DFT results

Formula & Symmetry & System & Theory & Remark & Result & experimental value \\
\hline
Mg2LaTaO6 & R-3, #148 & +1% equibiaxial strain in (0001) & MACE-MPA-0 (machine-learned potential) & - & volume 13.4 Å³/atom & - \\
cubic perovskite CsHgF3 & - & - & PBE+D3(BJ) & - & volume 19.3 Å³/atom & volume = 19.09 Å³/atom (diffraction) \\
B2 PdMn & Pm-3m, #221 & - & r2SCAN meta-GGA & not the ground state & net magnetization 2.28 μB/atom & - \\
LiNbO3 (lithium metaniobate) & Pna2_1, #33 & -1.2% equibiaxial strain in (001) & DFT (PBEsol) & - & effective mass of electrons 0.82 m0 & - \\
LaYSc2O6 & P-3m1, #164 & (0001)-plane biaxial strain: +2.25%, cell clamped out of plane & DFT-LDA & - & elastic strain energy 15.24 meV per atom; mean in-plane stress σ_∥ (positive = tensile) 7.798 GPa & - \\
GeSi5 & C2/m, #12 & -0.5% strain applied along the [001] axis & GFN1-xTB (tight binding) & - & volume 22.3 Å³/atom & - \\
In2AlGaS6 & P-6m2, #187 & - & SevenNet-0 (machine-learned potential) & - & volume 21.6 Å³/atom & - \\
CdZn2SeTe2 & Cm, #8 & -2.4% equibiaxial strain in (010) & Stillinger-Weber (force field) & - & volume 27.4 Å³/atom & - \\
4H-carborundum & - & -1.5% equibiaxial strain in (0001) & DFT-LDA & - & volume 9.9 Å³/atom & unstrained SiC (51-layer polytype, R3m): volume = 10.34 Å³/atom (diffraction) \\
NbTiAlC & P3m1, #156 & - & PET-OMAD-S (machine-learned potential) & - & bulk modulus B_0 146 GPa & NbTiAlC (alloy, P63/mmc): bulk modulus = 183 GPa (synchrotron XRD in diamond anvil cell) \\
Si4Ge3C & P-43m, #215 & +1.5% equibiaxial strain in (001) & PET-MAD-S 1.6 (machine-learned potential) & - & elastic strain energy 4.296 meV per atom; mean in-plane stress σ_∥ (positive = tensile) 2.490 GPa & - \\
Ti2Ni2GeSi3 & Pm & +3% biaxial strain in the (001) plane & PET-OMat-S (machine-learned potential) & - & volume 14.5 Å³/atom & - \\
hexagonal iron monogermanide & P6/mmm, #191 & FM state & DFT (PBE) & - & electronic density of states near the Fermi level (within about 0.4 eV) 0.808 states/eV per atom; spin polarisation of the electronic states near the Fermi level -52.75 %; largest local spin magnetic moment μ_spin 1.369 Bohr magnetons & FeGe (B35-type hexagonal kagome (CoSn type), P6/mmm): ordered moment = 1.5 μB (single crystal, for Fe, neutron scattering) \\
L10 FePt & P4/mmm & - & LAK & - & net magnetization 1.82 μB/atom & net moment = 1.7 μB/atom \\
GeSb2Se4 & - & isolated sheet & revTPSS & doubtful & E_vac − E_CBM 5.39 eV & - \\
corundum-type In2O3 & R-3c & +2% biaxial strain in the (0001) plane & PBE0@PBE & - & computed bandgap energy 2.85 eV & unstrained In2O3 (corundum (α), R-3c): optical gap = 3.7 eV \\